First-principles data

compound & space group & case & theory & remark & result & experimental value \\
\hline
VHfTa$_{2}$C$_{2}$ & Amm2 & at 6 GPa & LAK & - & density of states within about 0.2 eV of the Fermi level 0.435 states/eV per atom & - \\
HfSn$_{3}$O$_{8}$ & I$\bar{4}$2m & at 2.5 GPa & r²SCAN & - & volume 11 Å³ per atom & - \\
CLYC (Cs$_{2}$LiYCl$_{6}$) & - & -1.6% uniaxial strain parallel to [001] & TASK & - & theoretical band gap 6.5 eV & unstrained Cs2LiYCl6 (Fm-3m): band gap 7.5 eV (estimate from optical spectroscopy) \\
LiLaHfTiO$_{6}$ & F$\bar{4}$3m & at 2.5 GPa & HSE06 & - & theoretical smallest direct gap 3.899 eV & - \\
defect chalcopyrite ZnGa$_{2}$Se$_{4}$ & - & under +2.25% shear between [110] and [001] & optB88-vdW & - & electron effective mass 0.12 electron masses & - \\
Sc$_{2}$BAl$_{3}$N$_{6}$ & Cm & - & PBEsol & - & formation energy -1.3 eV per atom & - \\
CsCNS & Pnma & biaxially strained by -0.5% in the (001) plane & PBEsol & - & lattice constant a 7.892 Å; lattice constant b 6.200 Å; lattice constant c 8.280 Å; density 3.131 g/cm³; mean distance to the nearest neighbour 1.783 Å; shortest distance from Cs to its first shell of neighbours 3.119 Å & CsCNS (Pnma): a = 7.978, b = 6.332, c = 8.332 Å (diffraction, on the paper's own axes); unstrained CsCNS (orthorhombic, Pnma): density 2.98 g/cm³ \\
WSO$_{6}$ & P4mm & - & r²SCAN & doubtful & hole mass (harmonic mean over directions) 1.430 m_e & - \\
CaLaAlO$_{4}$ & I4mm & - & SevenNet-0 (machine-learned potential) & - & lowest optical phonon at the zone centre (negative if imaginary) 117.9 cm⁻¹ & - \\
ScInN$_{2}$ & P4/mmm & +1.5% uniaxial strain parallel to [001] & PBE & - & volume 12 Å³ per atom & - \\
cuprite (Cu$_{2}$O) & - & biaxially strained by +3% in the (001) plane & rigid-ion Morse (force field) & without LO-TO splitting & highest zone-center phonon 734 cm⁻¹ & unstrained Cu2O (cuprite, Pn-3m): highest zone-centre phonon 605 cm⁻¹ (single crystal, infrared reflectance with Kramers-Kronig transformation) \\
Zr$_{4}$S$_{2}$Se$_{3}$Te$_{3}$ & P3m1 & - & PBE+D3(BJ) & - & theoretical band gap 0.0 eV & - \\
RuCo$_{5}$ & Amm2 & - & PBE & - & magnetic moment 1.2 μB per atom & - \\
HfZrMo$_{2}$Si$_{2}$ & Pmc2$_{1}$ & - & PET-OMat-S (machine-learned potential) & - & formation energy -0.7 eV per atom & - \\
ScGe$_{2}$TaO$_{6}$ & P4/mmm & - & PBEsol & - & volume 13 Å³ per atom & - \\
hexagonal diamond Sn & P6$_{3}$/mmc & - & PBEsol & - & elastic constant C44 18.53 GPa; Poisson's ratio (Hill average) 0.272; Vickers hardness (empirical estimate) 3.432 GPa; longitudinal speed of sound in a polycrystal 3.583 km/s; transverse speed of sound in a polycrystal 2.004 km/s; elastic Debye temperature 203.4 K & Sn (I41/amd): Poisson's ratio 0.36, Vickers hardness 5 kgf/mm² (typical value), longitudinal speed of sound 3380 m/s (293 K), transverse speed of sound 1.67 km/s (293 K, isotropic solid); Sn (phase not stated): Debye temperature 200 K (metallic tin) \\
TiCr$_{2}$Ta$_{3}$C$_{6}$ & P3 & - & PBEsol & - & density of states within about 0.4 eV of the Fermi level 0.498 states/eV per atom & - \\
VS$_{2}$ & - & free-standing 2D crystal, isotropic in-plane strain of +2.4% & PBEsol & doubtful & magnetic moment 0.1 μB per atom & - \\
Pb$_{2}$Si$_{3}$C$_{3}$Sn$_{2}$ & R3m & - & rev-vdW-DF2 & - & density of states within about 0.2 eV of the Fermi level 0.328 states/eV per atom & - \\
HfSSe & P3m1 & - & PBE & - & theoretical band gap 0.2 eV & - \\
ZnCuRh$_{4}$O$_{8}$ & F$\bar{4}$3m & (111) plane strained biaxially by -3.6%, remaining dimensions unchanged & PBE & - & mean distance to the nearest neighbour 1.974 Å; shortest distance from Zn to its first shell of neighbours 1.947 Å; longest distance from Zn to its first shell of neighbours 1.951 Å & - \\
Al$_{4}$AsSb$_{3}$ & R3m & - & PBEsol & - & lowest optical phonon at the zone centre (negative if imaginary) 41.81 cm⁻¹ & - \\
MgGe$_{2}$Sn$_{3}$O$_{6}$ & P4mm & - & rev-vdW-DF2 & - & volume 17 Å³ per atom & - \\
YbPd$_{2}$Pb$_{2}$ & I4/mmm & at 1.5 GPa & PBEsol & - & lattice constant a 4.888 Å; lattice constant c 9.940 Å; density 11.19 g/cm³; mean distance to the nearest neighbour 2.825 Å; shortest distance from Pb to its first shell of neighbours 2.660 Å; longest distance from Pb to its first shell of neighbours 2.871 Å & - \\
Ru6Ge2Si & P-6 & +1% biaxial strain in the (0001) plane, other dimensions held & PET-OMAD-S (machine-learned potential) & - & energy relative to the unstrained cell 4.772 meV/atom; mean in-plane stress, positive in tension 5.415 GPa & - \\
hcp Cu & - & +2% uniaxial strain parallel to [11$\bar{2}$0] & EAM (force field) & - & volume 12 Å³ per atom & unstrained Cu (Fm-3m): volume 11.81 Å³/atom (diffraction) \\
GeSc2Te4 & I-4m2 & - & PET-OMat-S (machine-learned potential) & - & formation energy -0.8 eV per atom & - \\
IrPdNi2Si4 & Pm & - & r²SCAN & doubtful: it includes the strain energy of another functional's geometry & formation energy -0.5 eV per atom & - \\
LiTl2Bi3Se6 & C2/m & +1.5% biaxial strain in the (010) plane & PET-OMat-S (machine-learned potential) & - & energy relative to the unstrained cell 2.474 meV/atom; mean in-plane stress, positive in tension 0.887 GPa & - \\
SnSi$_{3}$ & P3m1 & - & r²SCAN & - & lowest optical phonon at the zone centre (negative if imaginary) 51.46 cm⁻¹ & - \\
stishovite (SiO$_{2}$) & - & - & HSE06@PBE & - & theoretical band gap 7.5 eV & optical gap 8.75 eV (single crystal, 290 K, optical absorption threshold) \\
PtNi3 & Cmmm & - & PBE & - & density 12.54 g/cm³; mean distance to the nearest neighbour 2.579 Å; lattice constant a 5.162 Å; lattice constant b 7.197 Å; lattice constant c 2.646 Å; mean distance from the Pt site to its 12 nearest neighbours 2.591 Å & - \\